DFT results

crystal; space group; system; measured; method; remark; result
Pb₂SiO₄; Pnma, No. 62; under 7.5 GPa; Pb2SiO4 (C2) at ambient pressure: volume 16.01 Å³/atom (diffraction); GGA-PBEsol; -; volume 13.5 Å³/atom
χ-WCo₃; -; +1.6% biaxial strain parallel to (10-10); -; LDA; doubtful: the smearing may have much effect on the result; net magnetic moment 0.00 μB/atom
TaW2SiMo2; I4/mmm; -; -; HSEsol; -; computed band gap 0.00 eV
MgSn₂Br₆; C2/m, No. 12; -; -; LDA; -; lowest optical phonon at the zone centre (negative if imaginary) 39.60 cm⁻¹
ε-FeSi; -; -1.5% biaxial strain parallel to (110); -; HSE; -; volume 10.3 Å³/atom
BaHfP₂; P4/nmm, No. 129; lattice parameters set to BaTiP₂ values; -; GGA-PBEsol; -; "mean distance to the nearest neighbour 2.544 Å; mean distance from the Hf site to its 5 nearest neighbours 2.446 Å"
Ti₂GaSi; P6₃/mmc, No. 194; -; -; r²SCAN; -; volume 17.2 Å³/atom
CaAgPb₂; P4/nmm, No. 129; -; -; HSE; -; bulk modulus 42 GPa